PbC4N6 (Pnma): calculated and measured properties

Volume. Experiment gives 14.69 Å³/atom (293 K, diffraction). Calculations give 14.84 Å³/atom with r²SCAN.